Computed values

Crystal, Space group, Case, Functional, Remark, Computed band gap [eV], experiment
SrCoFeO4, "Cc, No. 9", -, r²SCAN, -, 0.5, -
KTaS3, "Cc, No. 9", -, r2SCANh, -, 2.0, -
RbMnO2, "Pmmn, No. 59", -, r2SCAN+U+rVV10, -, 2.4, -
K3Mn2Br7, P63, -, r2SCAN+U+rVV10, -, 3.7, -
TaRe2Al, "Fm-3m, No. 225", -, r²SCAN, -, 0.0, -
NiSiP4, "P21212, No. 18", no spin, r²SCAN, -, 0.0, -
Na3Bi3O8, "Pm, No. 6", -, HSE, -, 2.4, -
Rb2AgRhI6, Fm-3m, -, r2SCAN+rVV10, -, 0.1, -
LiV4O8, "I-4m2, No. 119", -, r2SCAN+U, -, 0.4, -
MgC2O4, "P21/c, No. 14", -, HSE, -, 5.5, -
AgMnF4, "P-1, No. 2", -, r2SCAN+U, -, 1.3, -
BiO2, "P2/c, No. 13", -, r2SCAN+D4, -, 0.6, BiO2 (C2/c): optical gap = 2.0 eV (at an unstated temperature)
K2PdI4, "P4/mmm, No. 123", -, HSE, -, 1.6, -
KNdS2, "R-3m, No. 166", -, HSEsol, 4f levels left out, 3.0, -
ZrCl4, "P2/c, No. 13", -, HSE, -, 4.9, -
MgGa2Se4, Pc, -, HSE, -, 2.9, "MgGa2Se4 (defect chalcopyrite-like, tetragonal, I-4): band gap = 2.96 eV (powder, 300 K, UV-Vis-NIR diffuse reflectance)"
Li3CuO3, "P42/mnm, No. 136", -, r2SCANh, -, 2.6, "Li3CuO3 (phase not stated): band gap = 0.88 eV (298 K, n-type)"
RbAg2Cl3, "Immm, No. 71", -, HSE, -, 2.9, -
BiHfO3Br, "P4/nmm, No. 129", -, an optimally tuned hybrid with spin-orbit coupling, -, 3.9, -
Cs2PbCl2F4, "I4/mmm, No. 139", -, GW (G₀W₀@HSE06), -, 5.9, -
Ti3Cu4, "I4/mmm, No. 139", -, r²SCAN, -, 0.0, -
PClF4, "Cmcm, No. 63", -, r2SCAN+D4, -, 6.2, -
NaLiS, P-43m, -, HSE, -, 4.2, -
Li2InAlS4, "Pc, No. 7", -, HSE, -, 4.1, -